{"compound": "WTeO6", "space_group": "#148", "system": "(10-10) facet, 5.9 Å slab", "method": "HSEsol", "ionisation energy [eV]": 9.83}
{"compound": "KO3Br", "space_group": "R3m", "system": "(11-20) surface, 18.1 Å film", "method": "DFT (r2SCAN)", "ionisation energy [eV]": 6.65}
{"compound": "Ta2O5", "space_group": "Cmmm", "method": "DFT (r2SCAN)", "theoretical largest energy gap near the Fermi level [eV]": 2.678, "theoretical energy gap between occupied and unoccupied states [eV]": 2.678, "experiment": "Ta2O5 (phase not stated): band gap = 4.0 eV"}
{"compound": "ilmenite NiTiO3", "space_group": "R-3", "system": "(0001) surface, 13.8 Å film", "method": "DFT (PBE)", "average nearest-neighbour interatomic distance [Å]": 1.894, "slab thickness between the outermost nuclei [Å]": 11.67, "shortest interatomic distance [Å]": 1.795}
{"compound": "Al2Ga4As3P3", "space_group": "#1", "method": "DFT (PBEsol)", "mean atomic volume [Å3/atom]": 21.4}
{"compound": "Ga2S2Te", "space_group": "I41md", "system": "(100) surface, 10.8 Å film", "method": "PBE+D3(BJ)", "remark": "doubtful: the cell's symmetry or starting geometry may have kept it from a lower structure", "WF [eV]": 5.33}
{"compound": "Y2Si2O7", "system": "(110) film, about 11 Å thick, with Se for the outermost O", "method": "HSE06@PBE", "electron affinity [eV]": 2.18}
{"compound": "Al5AuW2", "space_group": "#123", "system": "Zn(Au) defect, site fraction 1/4", "method": "DFT (PBE)", "energy of substitution [eV]": -0.92}
{"compound": "rock-salt YSb", "space_group": "Fm-3m", "system": "(110) surface, 6.5 Å film", "method": "optB88-vdW", "WF [eV]": 3.80}
{"compound": "antifluorite dipotassium oxide", "space_group": "#225", "system": "(110) facet, 4.5 Å slab", "method": "hybrid DFT (HSE06)", "electron affinity [eV]": 1.21}
{"compound": "ScAgS2", "space_group": "R3m", "system": "(11-20) surface, 7.4 Å film", "method": "RPBE", "electron affinity [eV]": 3.80}
{"compound": "W6C5", "space_group": "C2/m", "system": "(110) surface, 13.1 Å film", "method": "DFT (r2SCAN)", "remark": "doubtful: it includes the strain energy of another functional's geometry", "γ_surf [J m⁻²]": 2.22}
{"compound": "C49 titanium disilicide", "system": "v(Ti)⁰ defect, 30-atom host supercell, Ti-rich regime", "method": "DFT (PBEsol)", "E_f [eV]": 2.97}
{"compound": "GaScN2", "space_group": "#123", "method": "MACE-MPA-0+D3(BJ) (machine-learned potential)", "mean atomic volume [Å3/atom]": 10.5}
{"compound": "PbMgNa2", "space_group": "#194", "method": "DFT (LDA)", "theoretical bandgap energy [eV]": 0.00, "experiment": "band gap = 0 eV (metallic, no gap)"}
{"compound": "LiNbO3-type magnesium metasilicate", "system": "v(Si)⁰ defect, supercell of 40 atoms", "method": "DFT (LDA)", "theoretical largest energy gap near the Fermi level [eV]": 5.421, "theoretical energy gap between occupied and unoccupied states [eV]": 0.000, "experiment": "undoped MgSiO3 (enstatite, Pbca): band gap = 8.8 eV (300 K, normal-incidence specular reflectance)"}